DFT results

CaNb$_2$O$_4$ (No. 35) by DFT (PBEsol) -> formation energy -2.79 eV/atom
Mg$_{11}$Cd$_6$InSe$_6$S$_{12}$ (No. 1) by DFT (r2SCAN) -> formation energy -1.25 eV/atom
HfTi$_2$TaAu$_2$N$_2$ (No. 11) by DFT (r2SCAN) -> formation energy -1.07 eV/atom
TlLa$_2$BiO$_7$ (No. 91) by DFT (r2SCAN) -> formation energy -2.25 eV/atom
rhombohedral barium cerate by r2SCAN+U -> formation energy -3.51 eV/atom [observed: BaCeO3 (Pnma): formation enthalpy -1690 kJ/mol (298.15 K, solution calorimetry in HCl + KI)]
KNb$_{13}$Bi$_2$ (No. 129) by r2SCAN+rVV10 -> formation energy -0.04 eV/atom
Zn$_3$RhSe$_4$ (No. 215) by DFT (r2SCAN) -> formation energy -0.55 eV/atom
Mg$_3$Se$_2$S (No. 5) by r2SCAN+rVV10 -> formation energy -1.51 eV/atom
RbGe4Nb16Te16 (Pm) by r2SCAN+rVV10 -> formation energy -0.63 eV/atom
In8Ga7MoF32 (Pm) by DFT (r2SCAN) -> formation energy -2.50 eV/atom
LiSr$_6$La$_2$V$_3$O$_{16}$ (No. 12) by r2SCAN+U -> formation energy -3.10 eV/atom
ScNi (No. 63) by DFT (r2SCAN) -> formation energy -0.44 eV/atom [observed: ScNi (phase not stated): formation enthalpy -89.3 kJ/mol, or -0.463 eV/atom (298 K, high temperature calorimetry)]
MgTiN$_2$ (No. 166) by DFT (r2SCAN) -> formation energy -1.56 eV/atom
Li3Zn2SbO6 (C2/m) by DFT (r2SCAN) -> formation energy -1.88 eV/atom
Sc$_4$MgCu$_3$ (No. 229) by DFT (r2SCAN) -> formation energy -0.14 eV/atom
Ra$_2$ZnTeO$_6$ (No. 186) by DFT (r2SCAN) -> formation energy -2.13 eV/atom
FeOCl-type titanium(III) oxychloride by hybrid DFT (HSE06) -> formation energy -2.62 eV/atom [observed: formation enthalpy -761.5 kJ/mol (FeOCl type, 298 K)]
KSr$_2$Ti$_3$ON$_5$ (No. 129) by DFT (r2SCAN) -> formation energy -1.78 eV/atom
HgCdBe$_3$Se$_5$ (No. 4) by r2SCAN+rVV10 -> formation energy -0.73 eV/atom
KCuPtS$_3$ (No. 63) by DFT (r2SCAN) -> formation energy -0.60 eV/atom
BaSrZrNbO$_6$ (No. 216) by DFT (r2SCAN) -> formation energy -3.31 eV/atom
Li$_2$Ga$_2$TiGeO$_8$ (No. 146) by DFT (r2SCAN) -> formation energy -2.36 eV/atom
Ti2SiB2 (P-6m2) by DFT (r2SCAN) -> formation energy -0.89 eV/atom
GdGe39AsSe32S7 (P1) by DFT (r2SCAN) -> formation energy -0.21 eV/atom